Computed values

At the r²SCAN level, Sn₃SSe₂ [No. 71] shows a shear modulus (Hill average) of 30.10 GPa, a Young's modulus (Hill average) of 76.19 GPa, a Poisson's ratio (Hill average) of 0.266, a longitudinal speed of sound in a polycrystal of 4.057 km/s, a transverse speed of sound in a polycrystal of 2.292 km/s and an elastic Debye temperature of 254.9 K.

According to HSE06@PBE, MgCdZn2O4 [Amm2] (+1.5% uniaxial strain along [010], other dimensions held) has a theoretical smallest direct gap of 2.212 eV.

According to PET-OMAD-S+D3(BJ) (machine-learned potential), epsilon-indium monoselenide (-2.4% biaxial strain in the (0001) plane) has a volume of 26.4 Å³ per atom.

At the GGA-PBE level, face-centered cubic cobalt shows a volume of 10.9 Å³ per atom. As measured, it has a volume of 11.13 Å³/atom (291 K, diffraction).

At the GW (G₀W₀@PBE) level, ordered Hf₀.₇₅Zr₀.₂₅O₂ [No. 115] shows a theoretical band gap of 6.06 eV.

According to GGA-PBE, ZnPtNbY [No. 6] has a mean distance from the Pt site to its 5 nearest neighbours of 2.721 Å.

According to SCAN, tantalum dioxyfluoride [No. 123] (-0.75% uniaxial strain along [110]) has a theoretical smallest direct gap of 2.833 eV. As measured, unstrained TaO2F (Pm-3m) has an optical gap of 4.1 eV (powder, diffuse reflectance).

At the GGA-PBE level, alpha-tantalum hemicarbide (at 5 GPa) shows a change in volume of -1.838 %.